DFT results

Within GGA-PBEsol, rock-salt GaN [Fm-3m] is found to have an energy difference ΔE with respect to the wurtzite phase of 340.2 meV per atom, a Hill-averaged shear modulus GH of 151.8 GPa, an E_Hill of 371.8 GPa, a Poisson's ratio (Voigt–Reuss–Hill average) of 0.225, a polycrystalline longitudinal elastic wave velocity vl of 7.671 km/s and a transverse acoustic velocity vT in polycrystalline form of 4.568 km/s. Measurements on GaN (P63mc) find a Young's modulus of 290 GPa, a Poisson's ratio of 0.18 (single crystal, 298 K), a longitudinal speed of sound of 7.8 km/s (from the single-crystal elastic constants) and a transverse speed of sound of 4.44 km/s (from the single-crystal elastic constants). Measurements on GaN (wurtzite, P63mc) find a shear modulus of 121 GPa (single crystal, indentation).